Simulation summary

orthorhombic Au$_2$Cs$_3$I in Cmmm; HSE06; calculated band gap 2.22 eV
B3ErMo in P2_1/m, monoclinic, treated as non-magnetic; PBE; bulk modulus B$_0$ 202 GPa
2H-tin disulfide in P$\bar{3}$m1; HSE06+D3; E$_f$ -0.52 eV per atom; vs experimental value: formation enthalpy = -153.6 kJ/mol, or -0.5307 eV/atom (hexagonal, 298.15 K)
orthorhombic Ga$_4$CdBaO$_8$ in Imm2; HSE06; average volume per atom 13.8 Å³ per atom
vanadium dioxide(M1); r²SCAN; calculated density 4.72 g/cm^3; E$_{compound}$ − E$_{competing}$ phases 15 meV per atom; energy of cohesion 6.07 eV per atom; total DOS at the Fermi energy 0.42 per eV per atom; vs experimental value: density = 4.65 g/cm³, cohesive energy = 5.96 eV per atom (heats of formation)
tetragonal ScSmSi in P4/nmm; PBE (remark: 4f moments left out); magnetic moment 0.32 μB per atom
B2IrOsY in F222, orthorhombic; PBE; magnetic moment 0.00 μB per atom
monoclinic Zn$_2$Ni$_2$Mn in P2/m; r²SCAN; site magnetic moment (max.) 3.66 μB; saturation magnetization 0.00 T; absolute spin polarisation at the Fermi level 0.0 %; magnetic energy difference ΔE = E$_{other}$ − E$_{FM}$ (lowest-energy other order) -14 meV per magnetic atom
CrO4Ru in Cmmm, orthorhombic; r²SCAN; calculated band gap 0.00 eV
tetragonal BeCu$_2$O$_3$ in I$\bar{4}$m2, bands: r2scan; constrained RPA (on r²SCAN's bands without spin); cRPA Hubbard U for the frontier d bands 3.3 eV; frontier d-band interaction-to-bandwidth ratio U/W (cRPA) 2.27; energy cost of moving an electron between two ions divided by the hopping broadening of its orbitals 1.99
VSbO4 in P21/m; r²SCAN+rVV10; E$_f$ -2.09 eV per atom
rhombohedral CrFe$_3$O$_6$ in R3; PBE+U; calculated density 5.04 g/cm^3
orthorhombic TiB$_4$ in Immm; PBE; magnetic moment 0.00 μB per atom
cubic Zn$_2$PtRh in Fm$\bar{3}$m; PBE; G 69.2 GPa; tensile modulus 184 GPa
trigonal HgAsO$_3$ in P$\bar{3}$1m; PBE; calculated density 6.54 g/cm^3; E$_{compound}$ − E$_{competing}$ phases -25 meV per atom; energy of cohesion 3.43 eV per atom
tetragonal AlMn$_6$YSi$_5$ in P4mm; r²SCAN; E$_f$ -0.39 eV per atom
PbCu2SiS4 in P3121; r²SCAN+rVV10; average volume per atom 19.7 Å³ per atom
tetragonal lanthanum gallate (LaGaO$_3$) in I4/mcm; HSE06; calculated smallest valence-to-conduction band separation at the same k-point 5.05 eV; vs experimental value: LaGaO3 (orthorhombic perovskite, Pnma): band gap = 4.4 eV
BaMgCu2P2 in P-3m1; r²SCAN; average volume per atom 18.7 Å³ per atom
chalcopyrite copper indium diselenide in I$\bar{4}$2d; r²SCAN; average volume per atom 24.6 Å³ per atom; vs experimental value: volume = 24.30 Å³/atom (293 K, diffraction)
orthorhombic Mn$_3$O$_2$F$_2$ in Imma; r²SCAN+U; E$_f$ -2.33 eV per atom
B2 HfIr in Pm-3m; PBE; calculated density 17.34 g/cm^3; E$_{compound}$ − E$_{competing}$ phases 96 meV per atom; energy of cohesion 7.72 eV per atom; total DOS at the Fermi energy 0.89 per eV per atom
tetragonal Ag$_2$KAsO$_4$ in I$\bar{4}$2m; r²SCAN; E$_f$ -1.15 eV per atom
orthorhombic cesium tribromide (CsBr$_3$) in Pnma; G₀W₀@r²SCAN; calculated minimum direct gap minus fundamental gap from G0W0, excluding exciton binding 0.12 eV
cubic TiUBa$_2$O$_6$ in Fm$\bar{3}$m; r²SCAN; calculated band gap 0.00 eV
tetragonal FeSb$_2$O$_6$ in P4$_2$/mnm; r²SCAN; calculated density 6.36 g/cm^3; E$_{compound}$ − E$_{competing}$ phases 16 meV per atom; energy of cohesion 4.53 eV per atom; total DOS at the Fermi energy 0.18 per eV per atom
Pb2MoO5 in P4mm; r²SCAN; average volume per atom 18.4 Å³ per atom; vs experimental value: Pb2MoO5 (C2/m): volume = 17.19 Å³/atom (293 K, diffraction)
TiBAsO6 in P2; HSE06; calculated smallest valence-to-conduction band separation at the same k-point 5.66 eV; calculated density 3.32 g/cm^3; E$_{compound}$ − E$_{competing}$ phases 42 meV per atom
rhombohedral RhNiO$_3$ in R$\bar{3}$; r²SCAN+U; site magnetic moment (max.) 1.55 μB; saturation magnetization 0.23 T; absolute spin polarisation at the Fermi level 100 %; magnetic energy difference ΔE = E$_{other}$ − E$_{FM}$ (lowest-energy other order) 76 meV per magnetic atom
monoclinic Mn$_4$KAsSe$_3$ in Pm; HSE06; calculated band gap 1.44 eV
rhombohedral Sr$_2$As in R$\bar{3}$m; r²SCAN; E$_f$ -1.05 eV per atom
tetragonal Ga$_4$Co$_7$Mo$_2$Nb$_2$ in P$\bar{4}$2$_1$m; r²SCAN; site magnetic moment (max.) 1.47 μB; saturation magnetization 0.41 T; absolute spin polarisation at the Fermi level 99 %; magnetic energy difference ΔE = E$_{other}$ − E$_{FM}$ (lowest-energy other order) 31 meV per magnetic atom